{"formula": "rhombohedral YAg3Cl6", "sg": "#148", "xc": "r²SCAN", "formation energy [eV/atom]": -1.43}
{"formula": "CsCl-type YRh", "xc": "r²SCAN", "formation energy [eV/atom]": -0.87, "experiment": "formation enthalpy = -152 kJ/mol (298 K, high temperature calorimetry)"}
{"formula": "monoclinic YCuTe2", "sg": "#12", "xc": "r2SCAN+rVV10", "formation energy [eV/atom]": -1.06}
{"formula": "rhombohedral NiIr3B3", "sg": "#148", "xc": "r2SCAN+rVV10", "formation energy [eV/atom]": -0.20}
{"formula": "tetragonal LaIn2Bi", "sg": "#123", "xc": "r²SCAN", "formation energy [eV/atom]": -0.62}
{"formula": "monoclinic Cd2Si2BiP3", "sg": "#5", "xc": "r2SCAN+rVV10", "formation energy [eV/atom]": -0.10}
{"formula": "Ni2SiO4", "sg": "Fd-3m", "xc": "r2SCAN+U", "formation energy [eV/atom]": -2.05, "experiment": "formation enthalpy = -1390 kJ/mol (powder, 298.15 K)"}
{"formula": "Sc3MgIn", "sg": "I4mm", "xc": "r2SCAN+rVV10", "formation energy [eV/atom]": -0.26}
{"formula": "cubic La12Ni6Au", "sg": "#204", "xc": "r²SCAN", "formation energy [eV/atom]": -0.29}
{"formula": "trigonal PbMg7Zn4O12", "sg": "#156", "xc": "r2SCANh", "formation energy [eV/atom]": -2.22}
{"formula": "monoclinic Cu3GeP7", "sg": "#11", "xc": "r²SCAN", "formation energy [eV/atom]": -0.14}
{"formula": "monoclinic LiTl3O2", "sg": "#12", "xc": "r²SCAN", "formation energy [eV/atom]": -0.88}
{"formula": "orthorhombic Sc4GeTe3", "sg": "#65", "xc": "r2SCAN+rVV10", "formation energy [eV/atom]": -1.29}
{"formula": "orthorhombic ScNiSi", "sg": "#62", "xc": "r²SCAN", "formation energy [eV/atom]": -0.91}
{"formula": "triclinic Ge2Te3", "sg": "#2", "xc": "r2SCAN+rVV10", "formation energy [eV/atom]": -0.04}
{"formula": "hexagonal SrMgAg2", "sg": "#194", "xc": "r2SCAN+rVV10", "formation energy [eV/atom]": -0.20}
{"formula": "hexagonal LaCuSn", "sg": "#194", "xc": "LDA", "formation energy [eV/atom]": -0.58}
{"formula": "La3Zn3Si2", "sg": "Cmcm", "xc": "r²SCAN", "formation energy [eV/atom]": -0.59}
{"formula": "Sc6Pt5", "sg": "I4/mmm", "xc": "r2SCAN+rVV10", "formation energy [eV/atom]": -1.17}
{"formula": "orthorhombic TaTe5", "sg": "#63", "xc": "r2SCAN+D4", "formation energy [eV/atom]": -0.18}
{"formula": "AgCuHgSnSe4", "sg": "I-4", "xc": "r2SCAN+rVV10", "formation energy [eV/atom]": -0.30}
{"formula": "monoclinic La6Ge2SbTe3", "sg": "#12", "xc": "r2SCAN+rVV10", "formation energy [eV/atom]": -1.58}
{"formula": "LiLaBi2", "sg": "P4/nmm", "xc": "r2SCAN+rVV10", "formation energy [eV/atom]": -0.90}
{"formula": "UWC2", "sg": "Pnma", "xc": "r2SCAN+rVV10", "formation energy [eV/atom]": -0.39}